Calculations on the (100) surface of Cs2Rb2O in Pbam with r²SCAN+rVV10 (remark: perhaps lowered by a distortion) yield a surface energy of 0.1 J/m². With DFT (PBEsol), we obtain for the (105) face of Dy5AuTl4 in P4/mmm a surface energy of 1.0 J/m². With r²SCAN, with independent particles, we obtain for Ca5Ge3 in I4/mcm a film's extinction coefficient k at 193 nm of 1.70 and a film's refractive index n at 193 nm of 1.17. Calculations on La2Cu2Al in Immm with r2SCAN meta-GGA yield a volume of 22 Å³ per atom. Calculations on Y4Co4Ga in C2/m with r2SCAN meta-GGA yield a bulk modulus of 79 GPa. With HSE06 hybrid DFT, we obtain for LiAgGeF6 in P-31c a computed band gap of 4.6 eV. Calculations on MgZn7O8 in Cm with HSE06 hybrid DFT yield a net moment of 0.0 μB per atom. With HSE06 hybrid DFT, we obtain for AgZn2AlSe4 in I-42m a computed band gap of 2.3 eV. Calculations on SrCaPd in P2_1/c with r2SCAN meta-GGA yield a shear modulus of 13 GPa and a Young's modulus of 35 GPa. With HSE06 hybrid DFT, we obtain for CdZn2O3 in Cmc2_1 a computed least direct gap of 1.86 eV and a computed band gap with spin-orbit coupling of 1.85 eV. Calculations on Zr4Cu3 in I4/mmm with r2SCAN meta-GGA (remark: the magnetic order is undecided) yield a largest atomic moment of 0.40 μB, a magnetisation of 0.00 T, a size of the spin polarisation at Fermi level of 0.00 % and a lead of parallel spins over the best other order of -3 meV per magnetic atom. With a model fitted to full electron-phonon transport (PBEsol, on bands fitted to HSE06's, with spin-orbit coupling), we obtain for BeGeN2 in Pna2_1 (remark: not converged) a best power factor with holes, as a mean over directions, by a model fitted to full matrix elements of 22 μW/(cm K²). With r2SCAN meta-GGA, we obtain for orthorhombic ZnGeN2 a computed Kane energy of the transition across the least direct gap of 3.15 eV. Calculations on TbWFe11 in Imm2 with r2SCAN meta-GGA yield a volume of 13 Å³ per atom. With r2SCAN meta-GGA, we obtain for Gd2Fe17C3 in R-3m a largest atomic moment of 7.07 μB, a magnetisation of 1.17 T, a size of the spin polarisation at Fermi level of 28 % and a lead of parallel spins over the best other order of -30 meV per magnetic atom. Calculations on perovskite YTiO3 in Pnma with r²SCAN+U yield a net moment of 0.2 μB per atom. In the lab, YTiO3 (Pnma) shows a saturation moment per atom of 0.168 μB (orthorhombic GdFeO3-type perovskite, single crystal, 5 K, SQUID magnetometry). Calculations on Cu3PS4 in Pmn21 with BSE on r²SCAN yield a linear dichroism of the S K edge of 0.33 Mb and a depth of the S K edge's first peak under the conduction band by the Bethe-Salpeter equation of 1.0 eV. With r2SCAN meta-GGA, we obtain for NiPt3Si4 in P21/m a coherence length without defects in r2SCAN of 5594 nm, a London penetration depth without defects in r2SCAN of 52 nm, a product of λ and the phonons' mean square energy in r2SCAN of 171 meV² and a logarithmic mean energy of the phonons that couple in r2SCAN of 15.3 meV. With r2SCAN meta-GGA, we obtain for Zr4CoN2 in Cmcm a largest atomic moment of 0.90 μB, a magnetisation of 0.00 T, a size of the spin polarisation at Fermi level of 0.00 % and a lead of parallel spins over the best other order of -5 meV per magnetic atom. With PBEsol+DMFT at 600 K with a fixed double counting, we obtain for NdCu3Fe4O12 in Im-3 (double counting: fixed, kelvin: 600) (remark: 4f levels left out) a magnetic ions' share of the states at the poorer edge of the gap by DMFT, taken as 0 if there is no gap or a wide band sets it of 0.00 %. Calculations on Ta2Te in P4/nmm with r²SCAN with the coupling to phonons yield a Sommerfeld coefficient γ in r2SCAN of 15.86 mJ/(mol K²). Calculations on YNiC in P4_2/mmc with r2SCAN meta-GGA yield a volume of 15 Å³ per atom. Calculations on Li3Sc5Te8 in R-3m with r²SCAN+rVV10 yield a density of 5.18 g/cm³, an energy above competing phases of 15 meV/atom, a cohesive energy of 4.23 eV/atom and a states at Fermi level of 0.34 per eV per atom. Calculations on Hf4GaC2 in P6_3/mmc with anisotropic Eliashberg theory in r²SCAN yield a superconducting temperature by anisotropic Eliashberg theory in r2SCAN of 0.2 K. Calculations on alpha-Sr2VO4 with r2SCAN meta-GGA yield a root-mean-square Fermi velocity of 3.15 10⁵ m/s, a plasma frequency along a of 2.71 eV, a plasma frequency along b of 2.71 eV and a plasma frequency along c of 0.39 eV. Calculations on Sr5Ge2N6 in C2/c with TASK yield a computed excess of the least direct gap over the band gap in TASK of 0.11 eV. With Boltzmann equation in r²SCAN+rVV10, we obtain for HgZn2Te3 in Cc a share of the lattice thermal conductivity that is tunnelling between modes at 300 K by the Boltzmann equation in r2SCAN of 6.01 %, a ratio of the best direction's lattice thermal conductivity to the worst's at 300 K by the Boltzmann equation in r2SCAN of 1.28, a lattice thermal conductivity in its worst direction at 300 K by the Boltzmann equation in r2SCAN of 1.46 W/(m K), a mean width of the phonons, as a share of their frequency, at 300 K by the Boltzmann equation in r2SCAN of 2.42 % and a mean lattice thermal conductivity in r2SCAN with dispersion forces at 300 K of 1.69 W/(m K). Calculations on Mg7Pd2Ga2 in C2/m with anisotropic Eliashberg theory in r²SCAN yield a superconducting temperature by anisotropic Eliashberg theory in r2SCAN, with any correction for spin-orbit coupling of 0.0 K. Calculations on Hf6C5 in C2/m with r2SCAN meta-GGA yield a density of 12.51 g/cm³, an energy above competing phases of -14 meV/atom, a cohesive energy of 7.97 eV/atom and a states at Fermi level of 0.21 per eV per atom. Calculations on Tl2CdSnTe4 in I-42m with r²SCAN+rVV10 yield a lattice thermal conductivity along a at 300 K by the Boltzmann equation in r2SCAN of 0.25 W/(m K), a lattice thermal conductivity along b at 300 K by the Boltzmann equation in r2SCAN of 0.25 W/(m K), a lattice thermal conductivity along c at 300 K by the Boltzmann equation in r2SCAN of 0.59 W/(m K), a free path beyond which half of the heat is carried at 300 K by the Boltzmann equation in r2SCAN of 3.8 nm, a mean lattice thermal conductivity with one isotope of each element at 300 K by the Boltzmann equation in r2SCAN of 0.37 W/(m K) and a share of the heat-carrying phonons' scattering that is by four-phonon collisions at 300 K by the Boltzmann equation in r2SCAN of 29.0 %. With r²SCAN+rVV10, we obtain for SO2F2 in P4_12_12 a net moment of 0.0 μB per atom. Calculations on Ra10(PO4)6S in P-3 with r2SCAN meta-GGA yield a density of 6.31 g/cm³, an energy above competing phases of 10 meV/atom and a cohesive energy of 5.61 eV/atom.